Calculated properties

Within MS2, CuGaSe2 (space group P3m1, trigonal) is found to have a volume of 22.0 Å³ per atom. Measurements on CuGaSe2 (I-42d) find a volume of 21.76 Å³/atom (293 K, diffraction).
Within GFN1-xTB (tight binding), Si2GeC (space group Cm, monoclinic) is found to have a volume of 16.1 Å³ per atom.
TiAl (space group P63/mmc, hexagonal) was studied in EAM (force field), where its volume equals 17.5 Å³ per atom.
HgInAsSe (space group Cm, monoclinic) was studied in N12, where its volume equals 28.8 Å³ per atom.
BaRh3Ge2 (space group P6/mmm, hexagonal) was studied in DFT-PBEsol, where its volume equals 17.8 Å³ per atom.
FeMn4 (space group I4/m, tetragonal) (at 12 GPa) was studied in HISS, where its volume equals 14.8 Å³ per atom.
zinc-blende BP (space group F-43m, cubic) was studied in TM, where its volume equals 11.5 Å³ per atom. Experimentally, it has a volume of 11.77 Å³/atom (diffraction).
NbNi5 (space group F-43m, cubic) (at 4 GPa) was studied in DFT-HSE06, where its volume equals 11.3 Å³ per atom.
Within r2SCAN+rVV10, tetragonal scheelite BiVO4 (space group I41/a, tetragonal) (+1.5% biaxial strain in the (110) plane) is found to have a volume of 12.8 Å³ per atom. Experiment gives unstrained BiVO4 (Pbcn) a volume of 13.44 Å³/atom (diffraction).
Rb2NbSeCl5 (space group I4mm, tetragonal) (at 6 GPa) was studied in DFT-r2SCAN, where its volume equals 23.9 Å³ per atom.
Within DFT-PBEsol, BaSrPd2Ag (space group C2, monoclinic) is found to have a volume of 24.6 Å³ per atom.
Within DFT (LDA), SiGe9 (space group I-4m2, tetragonal) (+1.6% uniaxial strain along [110]) is found to have a volume of 21.8 Å³ per atom.
Mg4PtCu (space group I422, tetragonal) was studied in PET-MAD-S 1.6 (machine-learned potential), where its volume equals 18.2 Å³ per atom.
KRbLi2ZrTe4 (space group P2, monoclinic) was studied in DFT-HSE06, where its volume equals 36.0 Å³ per atom.
rock-salt CaSe (space group Fm-3m) was studied in DFT-PBEsol, where its volume equals 25.4 Å³ per atom.
CdBr2 (space group Fm-3m) was studied in MS-B86bl, where its volume equals 29.0 Å³ per atom.
HgBe3STe3 (space group Amm2, orthorhombic) was studied in vdW-DF2, where its volume equals 25.4 Å³ per atom.
Co2Pt (space group P-3m1, trigonal) was studied in SOGGA11, where its volume equals 13.0 Å³ per atom.
PdSnF6 (space group R-3, rhombohedral) (+1.5% biaxial strain in the (0001) plane) was studied in DFT-r2SCAN (remark: doubtful: two programs disagree under PBEsol), where its volume equals 14.9 Å³ per atom.
YbHgSn (space group P63mc, hexagonal) (-1% biaxial strain in the (0001) plane) was studied in DFT-PBEsol, where its volume equals 24.5 Å³ per atom.
Within DFT-HSE06, ZnGeAs2 (space group Pna21, orthorhombic) is found to have a volume of 22.8 Å³ per atom. In the lab, ZnGeAs2 (I-42d) shows a volume of 22.40 Å³/atom (diffraction).
Within PET-OMat-S (machine-learned potential), NaAg2InCl6 (space group R3, rhombohedral) is found to have a volume of 25.4 Å³ per atom.
Mo2BP (space group P63/mmc, hexagonal) was studied in DFT (LDA), where its volume equals 12.4 Å³ per atom.
LaCu2Si3 (space group P6/mmm, hexagonal) was studied in DFT-HSE06, where its volume equals 16.2 Å³ per atom.
Within DFT-HSE06, TiTaWAl (space group F-43m, cubic) is found to have a volume of 16.3 Å³ per atom.
SnPb5C2 (space group I-4, tetragonal) was studied in DFT-r2SCAN, where its volume equals 27.8 Å³ per atom.
Within PET-OMat-S (machine-learned potential), Zr5VC6 (space group P-3m1, trigonal) is found to have a volume of 12.3 Å³ per atom.
Within r2SCAN+D4, Li6PO5Cl (space group F-43m) is found to have a volume of 10.5 Å³ per atom.
In4N3P (space group Cm, monoclinic) was studied in PET-MAD-S 1.6+D3(BJ) (machine-learned potential), where its volume equals 17.5 Å³ per atom.
Within DFT (LDA), InGa2Al2P5 (space group Imm2, orthorhombic) is found to have a volume of 20.9 Å³ per atom.
AuAlS2 (space group C2/c, monoclinic) (-0.75% biaxial strain in the (001) plane) was studied in DFT-PBEsol, where its volume equals 18.4 Å³ per atom.
Within DFT-r2SCAN, LiO (space group P42/mnm) (at 12 GPa) is found to have a volume of 7.8 Å³ per atom. Experiment gives LiO (P63/mmc) at ambient pressure a volume of 8.47 Å³/atom (diffraction).